DFT results

r2SCAN+SOC predicts that RhCd2Zn3 (P4/mmm) has a calculated band gap E_g of 0.00 eV.

r2SCAN+D3(BJ) predicts that ScBrCl2 (P1) has a maximum zone-centre phonon frequency ω_max of the modelled cell of 346.0 cm⁻¹ and a mixing enthalpy with respect to R-3 ScBr3 and R-3 ScCl3 of 3.097 meV atom⁻¹.

PBEsol gives Sr2Mg2PdPtSi4 (C222, no. 21) (+0.75% (100) biaxial strain) a cell volume per atom of 19.3 Å³ per atom.

PET-OMAD-S (machine-learned potential) gives ScBiO3 (Cc, no. 9) a cell volume per atom of 13.4 Å³ per atom. Experiment gives ScBiO3 (C2) a volume of 13.73 Å³/atom (diffraction).